Compound	Symmetry	experiment	Theory	Remark	Highest Γ-point phonon frequency [cm-1]
Mn2NiZn	P4/mmm, #123	-	SevenNet-0 (machine-learned potential)	without LO-TO splitting	280
ordered ZnS0.4Se0.4Te0.2	I-4m2, #119	-	PBE	without LO-TO splitting	289
BiSbSe2Te	R3m, #160	highest zone-centre phonon 186.6 cm⁻¹ (5 K, polarised Raman scattering)	optB88-vdW	without LO-TO splitting	172
PdZnZr2	P4/mmm, #123	-	PBEsol	without LO-TO splitting	206
Ag2Al5	R-3m, #166	-	SevenNet-0 (machine-learned potential)	without LO-TO splitting	290
AlCuPt	Ima2, #46	-	SevenNet-0 (machine-learned potential)	doubtful: it relaxed to a cell whose proportions differ from the given one's by over 8%; without LO-TO splitting	309
Pb3S2Se	Immm, #71	-	PBEsol	without LO-TO splitting	203
AlMn3Zn2	P4/mmm, #123	-	PBE	without LO-TO splitting	306
Al3CuPt	P3m1, #156	-	EAM (force field)	doubtful: it relaxed to a cell whose proportions differ from the given one's by over 8%; without LO-TO splitting	332
Ru2GeSi	Pmn21	-	PET-OMAD-S (machine-learned potential)	without LO-TO splitting	398
ordered Sn0.5Si0.5O2	C2221, #20	-	PBEsol	without LO-TO splitting	1036
NbScSi2	Pmc21, #26	-	PET-OMAD-S (machine-learned potential)	without LO-TO splitting	423
BeCd2SSe2	Imm2, #44	-	PET-OMat-S (machine-learned potential)	without LO-TO splitting	464
Cd3In	Immm, #71	-	PET-OMAD-S (machine-learned potential)	without LO-TO splitting	117
SnPtSSe3	C2/m	-	rev-vdW-DF2	without LO-TO splitting	297
C3NbTa2	P-3m1, #164	-	PET-OMAD-S (machine-learned potential)	without LO-TO splitting	682
LaSr	P-6m2, #187	-	PBEsol	without LO-TO splitting	108
Ga2InSb3	Imm2, #44	-	PET-MAD-S 1.6 (machine-learned potential)	without LO-TO splitting	213
NbWGeSi3	Amm2	-	MACE-MPA-0 (machine-learned potential)	without LO-TO splitting	370
CoNi2Pt3	P4/mmm, #123	-	EAM (force field)	without LO-TO splitting	245
ScZnAlO4	R3m	-	MACE-MPA-0 (machine-learned potential)	without LO-TO splitting	726
Nb2Zr	Fmmm, #69	-	PBE	without LO-TO splitting	190
HfNTi	Cmmm, #65	-	PBEsol	without LO-TO splitting	617
TiNbGe4	F222	-	SevenNet-0 (machine-learned potential)	without LO-TO splitting	220